NbGeO4 (space group I-4m2, tetragonal) by DFT (LDA) -> formation energy -2.3 eV/atom
SnGe2SeTe2 (space group P3m1, trigonal) by DFT-PBEsol -> formation energy -0.2 eV/atom
Ti4NbN5 (space group R-3m) by DFT-r2SCAN -> formation energy -1.8 eV/atom
CaMg2I6, sheet by DFT-r2SCAN (remark: doubtful: it includes the strain energy of another functional's geometry) -> formation energy -1.6 eV/atom
Ge9C (space group Cm, monoclinic) by WC (remark: doubtful: it includes the strain energy of another functional's geometry) -> formation energy 0.2 eV/atom
Na3ScAs2 (space group Cmmm, orthorhombic) by DFT-PBEsol -> formation energy -0.4 eV/atom
Hf2CN (space group C2/m, monoclinic), ordered variant in C2/m by DFT (LDA) (remark: doubtful: it includes the strain energy of another functional's geometry) -> formation energy -1.6 eV/atom
BaMn2O3 (space group Cmmm, orthorhombic) by DFT-PBE -> formation energy -1.8 eV/atom
SrAl2ZrO6 (space group I-42m, tetragonal) by DFT-PBEsol -> formation energy -3.1 eV/atom
Ti3InN4 (space group Pm-3m, cubic) by DFT-r2SCAN -> formation energy -1.2 eV/atom
La2FeZrS6 (space group Fm-3m) by MACE-MPA-0 (machine-learned potential) -> formation energy -1.3 eV/atom
CsCl-type TiRu by DFT-PBE -> formation energy -0.7 eV/atom; vs observed: formation enthalpy = -154 kJ/mol (by calorimetry)
SrGeCO (space group R3m, rhombohedral) by DFT-PBEsol -> formation energy 0.2 eV/atom
Dy2Ni2In (space group P4/mbm, tetragonal) by DFT-PBE -> formation energy -0.5 eV/atom
LaYTa2O8 (space group C2, monoclinic) by MACE-MPA-0+D3(BJ) (machine-learned potential) -> formation energy -3.5 eV/atom
PbTiSe3 (space group R3m, rhombohedral) by rev-vdW-DF2 -> formation energy -0.8 eV/atom